Simulation summary

Formula; Space group; System; Functional; Remark; Result; measured
Mg4Te3Se; Pmm2, no. 25; -; GGA-PBEsol; -; average volume per atom 31.4 Å^3/atom; -
Cs2Al2SeS3; Pm, no. 6; -; r²SCAN; -; electron effective mass 0.39 m0; -
Zr2Si2TeSe; P4mm, no. 99; -; PET-OMAD-S (machine-learned potential); -; compression modulus 82 GPa; -
Ti2NbPd; Fm-3m; -; r²SCAN; -; theoretical band gap 0.00 eV; -
AlPOTeSe2; P1, no. 1; -; HSE; -; average volume per atom 26.4 Å^3/atom; -
TaMo3Au2; Amm2, no. 38; -; r²SCAN; -; "density 14.50 g/cm3; mean nearest-neighbor separation 2.731 Å; cell parameter a 3.338 Å; unit-cell parameter b 4.331 Å; c 13.66 Å; average distance between Ta and its 12 nearest neighbours 2.892 Å"; -
delta1-molybdenum mononitride; -; +2.25% shear strain between [1-100] and [11-20]; r²SCAN; -; "mean nearest-neighbor separation 2.169 Å; distance from nitrogen to the closest atom in its first coordination shell 2.169 Å; d_max from N to its first coordination shell 2.189 Å"; -
TaNb3AsSb3; Pmm2, no. 25; -; OFR2; -; theoretical band gap 0.00 eV; -
HfZrTiSe6; P312, no. 149; at 2 GPa; HSE06+D3(BJ); doubtful: the gap is so narrow that the bands may be crossed or inverted; theoretical band gap 0.09 eV; -
MgSiSb2; Cm, no. 8; -; GGA-PBEsol; -; enthalpy of formation 0.03 eV/atom; -
Sr2Al4Te5Se3; P1, no. 1; -; mTASK; -; hole effective mass m_h* harmonically averaged over directions 0.624 m0; -
calcium metatantalate; C2/m, no. 12; -; G0W0+BSE; -; "binding energy of the lowest Q = 0 exciton 1.314 eV; lowest dipole-allowed exciton energy 5.593 eV; index of refraction at 589 nm (excitons included) 1.956"; -
ZrNi2Si2; I4/mmm, no. 139; +1.5% uniaxial strain along [001]; PET-OMAD-S (machine-learned potential); -; average volume per atom 13.4 Å^3/atom; unstrained ZrNi2Si2 (I4/mmm): volume = 13.61 Å³/atom (diffraction)
BaSrPdGa; R3m, no. 160; -; HSE; -; enthalpy of formation -0.58 eV/atom; -
ZrTi3Ag4; P4mm, no. 99; -; GGA-PBEsol; doubtful; dimensionless electron–phonon coupling λ_el-ph 0.247; -
TiNiGa; P-62m; -; r²SCAN; -; "cell parameter a 6.737 Å; c 3.118 Å; density 7.164 g/cm3; mean nearest-neighbor separation 2.485 Å; average distance between Ga and its 4 nearest neighbours 2.442 Å"; a = 6.798, c = 3.167 Å (diffraction)
CrAl; Pm-3m, no. 221; -; LDA; not the ground state; average volume per atom 13.0 Å^3/atom; -
CuAlGaO4; Imma, no. 74; -; SOGGA; -; "near-Fermi-level density of states (DOS, window half-width ≈ 0.4 eV) 0.462 states/eV per atom; spin polarisation near the Fermi level -68.86 %; largest atomic spin magnetic moment 0.624 μ_B"; -
Ag2InBS4; I-4, no. 82; +1% biaxial strain in the (001) plane; rMS-RPBEl; -; "energy relative to the unstrained structure 0.741 meV per atom; mean in-plane stress σ_∥ (positive = tensile) 0.611 GPa"; -
LiAlSiO4; I-4, no. 82; -; GGA-PBEsol; -; compression modulus 65 GPa; -
MgInAlSe4; I-4, no. 82; +1% biaxial strain in the (110) plane; GGA-PBEsol; -; average volume per atom 27.0 Å^3/atom; -
TiIrCoGe; I-4m2; -; r²SCAN; -; enthalpy of formation -0.54 eV/atom; -
PdSe2; P21/c; -1% biaxial strain in the (001) plane; rVV10; -; theoretical band gap 0.00 eV; unstrained PdSe2 (Pbca): band gap = 0.4 eV (thermal gap)
In4GaP4Sb; Imm2, no. 44; -; GGA-PBEsol; without LO-TO splitting; highest optical phonon frequency at Γ 325 1/cm; -